Calculated properties

α-cristobalite SiO2 [P41212]; DFT-r2SCAN; theoretical min. direct gap 6.214 eV [measured: SiO2 (P42/mnm): optical gap 8.75 eV (single crystal, 290 K, optical absorption threshold)]
Ni2PdSb4 [#12]; DFT-PBEsol; ρ 8.729 g/cm^3; nearest-neighbor distance averaged over all atoms 2.625 Å; cell parameter a 12.53 Å; unit cell dimension b 4.070 Å; c-axis length 5.506 Å; ∠(a, c) of the conventional cell 105.5 °
AuCu2Al [#47], (110) face, 6.6 Å film; revPBE; DOS within ~0.2 eV of EF 0.358 states/eV per atom
KC [Immm]; PET-OMat-S (machine-learned potential); cell volume per atom 26.9 Å³ per atom [measured: KC (C2/m): volume 32.07 Å³/atom (diffraction)]
Sc2InN3 [#71], (010) face, 9.1 Å film; DFT-PBE; E_vac − E_CBM 2.66 eV
Be2Cd2HgTe5 [#160]; DFT-r2SCAN (remark: doubtful: it includes the strain energy of another functional's geometry); formation energy per atom -0.34 eV/atom
CuPt-ordered Ga2AsSb [R3m], P substituting for As, 1 in 7; DFT-PBEsol; substitution energy 0.01 eV
GeSi4C4Sn [Cm], neutral C interstitial, 30-atom cell, from the pure elements; TPSS (remark: doubtful: it includes the strain energy of another functional's geometry); formation energy 2.77 eV